Calculated properties

At the DFT (LDA) level, 4H-SiC (P63mc) (+0.8% uniaxial strain along [11-20]) shows an average volume per atom of 10.3 A^3/atom. When unstrained SiC (R3m) is measured, the volume is 10.36 Å³/atom (diffraction).
At the DFT-HSE06 level, BeGePAs (Cc) shows an average volume per atom of 18.5 A^3/atom.
According to DFT (LDA), CdPb3S2Se2 (R-3m) has an average volume per atom of 24.4 A^3/atom.
According to DFT-PBEsol, Cd2HgZnSe4 (P-4m2) has an average volume per atom of 26.9 A^3/atom.
At the DFT-HSE06 level, BiSn2Sr (P4/mmm) shows an average volume per atom of 29.8 A^3/atom.
According to DFT-PBEsol, Al2Pd3NiMg2 (I4mm) has an average volume per atom of 14.4 A^3/atom.
According to DFT-PBEsol, PbCuY3S7 (P6_3) has an average volume per atom of 20.8 A^3/atom.
At the DFT-PBEsol level, SnNa2STe2 (P3m1) shows an average volume per atom of 27.1 A^3/atom.
At the DFT-PBEsol level, ZrSc2Al (P4/mmm) shows an average volume per atom of 20.9 A^3/atom.
At the rMS-RPBEl level, BiLaBa2O6 (Fm-3m) shows an average volume per atom of 17.7 A^3/atom.
At the DFT-PBEsol level, BaLaF5 (C2/c) shows an average volume per atom of 16.2 A^3/atom.
At the DFT-r2SCAN level, NaScOsH6 (F-43m) shows an average volume per atom of 8.6 A^3/atom.